When Sc2AlIn in Fm-3m is calculated with PBEsol, the cell volume per atom is 20 Å^3/atom.

We ran PBEsol on AgHgBi2As2 in No. 6 and found that its cell volume per atom is 24 Å^3/atom.

When Nb2MoO8 in No. 35 is calculated with PET-OMat-S (machine-learned potential), the cell volume per atom is 15 Å^3/atom.

We ran r2SCAN on Pd3Cd in No. 221 and found that its cell volume per atom is 16 Å^3/atom.

When YCo3B2 in No. 191 (at 20 GPa) is calculated with PBEsol, the cell volume per atom is 10 Å^3/atom. As measured, YCo3B2 (P6/mmm) at ambient pressure has a volume of 11.18 Å³/atom (diffraction).

We ran PET-OMAD-S (machine-learned potential) on InTlSe2 in No. 160 and found that its cell volume per atom is 26 Å^3/atom. In the lab, InTlSe2 (I4/mcm) shows a volume of 27.90 Å³/atom (diffraction).

When Ba2OS in No. 166 is calculated with LAK, the cell volume per atom is 27 Å^3/atom.

We ran rVV10 on Sn3SeS5 in No. 156 and found that its cell volume per atom is 24 Å^3/atom.

When LaS2 in No. 12 is calculated with LDA, the cell volume per atom is 24 Å^3/atom. As measured, LaS2 (Pnma) has a volume of 22.93 Å³/atom (diffraction).

When CsKRbIrH6 in No. 216 is calculated with r2SCAN, the cell volume per atom is 17 Å^3/atom.

We ran PBEsol on PbGe7 in I-42m and found that its cell volume per atom is 25 Å^3/atom.

When Gd2Si2O7 in No. 12 (at 5 GPa) is calculated with HSE06, the cell volume per atom is 13 Å^3/atom. Experiment gives Gd2Si2O7 (P-1) at ambient pressure a volume of 12.29 Å³/atom (diffraction).

We ran r²SCAN+rVV10 on HfTi4S10 in No. 12 (-1.6% biaxial strain in the (001) plane) and found that its cell volume per atom is 20 Å^3/atom.

We ran PBEsol on Ti3Pt3Ge2Si in P3m1 and found that its cell volume per atom is 17 Å^3/atom.

We ran HSE06+D3(BJ) on C2F6S in No. 11 (at 3 GPa) and found that its cell volume per atom is 12 Å^3/atom.

We ran r2SCAN on Hf2CuIr in Fm-3m and found that its cell volume per atom is 17 Å^3/atom.

We ran HSE03 on Hf3Si2 in No. 127 and found that its cell volume per atom is 18 Å^3/atom.

When In3Ga2AsSb4 in No. 160 is calculated with r2SCAN, the cell volume per atom is 31 Å^3/atom.

We ran PBEsol on ScGaAl2N4 in No. 25 and found that its cell volume per atom is 12 Å^3/atom.

We ran PBEsol on MgCdSe2 in No. 115 and found that its cell volume per atom is 27 Å^3/atom.

We ran r2SCAN on TaAu2 in No. 191 and found that its cell volume per atom is 17 Å^3/atom.

We ran LDA on K2AgSb in No. 63 (-0.75% uniaxial strain along [100]) and found that its cell volume per atom is 31 Å^3/atom. In experiments on unstrained K2AgSb (C2221), the volume is 33.97 Å³/atom (diffraction).

We ran r2SCAN on Nb2VAu2 in No. 69 and found that its cell volume per atom is 17 Å^3/atom.

We ran HISS on Ge2BiSbSe5 in No. 8 and found that its cell volume per atom is 28 Å^3/atom.